Simulation summary

- HfAgInSn (Pmmm): r²SCAN volume 20.7 Å³ per atom
- uzonite (tetraarsenic pentasulfide), pressure: 2 GPa: rVV10 volume 23.4 Å³ per atom [measured: As4S5 (P21/m) at ambient pressure: volume = 25.17 Å³/atom (diffraction)]